DFT results

Compound  Space group  System  experimental value  Method  Remark  Result
LaInTe2  R3m  +2% uniaxial strain along [11-20]  -  rSCAN  -  calculated band gap 0.87 eV
lanthanum gallium telluride (LaGaTe₂)  #26  -  -  PET-OMat-S (machine-learned potential)  -  volume 29.9 Å³/atom
sodium lithium selenide (NaLiSe)  #129  -  -  PBEsol  -  lowest optical phonon at the zone centre (negative if imaginary) 99.67 cm⁻¹; mean electronic relative permittivity 4.556; long-wavelength refractive index (mean over directions) 2.134; birefringence (extraordinary less ordinary index) -0.034
AuTe₂S  #8  -  -  PET-MAD-S 1.6 (machine-learned potential)  without LO-TO splitting  top optical phonon 250 cm-1
ordered Cd₀.₂₅Hg₀.₂₅Zn₀.₅Se  #8  -  -  MS2  -  calculated smallest direct gap 0.620 eV
SrAgI2Br  C2  -  -  r2SCAN  -  volume 36.6 Å³/atom
Mo2Cu3Ni  P-6m2  -  -  r2SCAN  -  calculated band gap 0.00 eV
CIN  #160  -  highest zone-centre phonon 2172 cm⁻¹ (78 K, Raman)  PET-MAD-S 1.6+D3(BJ) (machine-learned potential)  without LO-TO splitting  top optical phonon 2141 cm-1
Ga5P2As3  C2  -  -  r2SCAN  -  density 4.862 g/cm³; mean distance to the nearest neighbour 2.391 Å; lattice constant a 12.47 Å; lattice constant b 5.579 Å; lattice constant c 8.818 Å; β of the conventional cell 135.0 °
BeCN₂  #119  +4.5% isotropic strain within the (001) plane  -  HSE06+BSE  -  binding energy of the lowest direct exciton 1.007 eV; refractive index at 589 nm with excitons 1.982
V4SiSnC2  P-6m2  -  -  PBEsol  without LO-TO splitting  top optical phonon 684 cm-1
YOs₂GeAs  #107  -  -  MACE-MPA-0 (machine-learned potential)  -  lowest optical phonon at the zone centre (negative if imaginary) 82.49 cm⁻¹
MgBeSi₂P₄  #82  -  -  HSE12  -  calculated band gap 2.20 eV
EuCu2Sn2  C2/m  on the lattice of CaCu2Sn2  -  PBEsol  -  spin polarisation near the Fermi level 73.18 %; largest spin moment on one atom 6.743 μB
KRhSe2  R3m  +3% biaxial strain in the (0001) plane  -  SCAN  -  calculated smallest direct gap 1.216 eV
Y₂CuAl₃ intermetallic  #156  -  -  PBEsol  -  resistivity times mean free path, ρλ (along c) 46.40 10⁻¹⁶ Ω m²; Poisson's ratio (Hill average) 0.221; longitudinal speed of sound in a polycrystal 5.836 km/s; transverse speed of sound in a polycrystal 3.491 km/s; elastic Debye temperature 423.4 K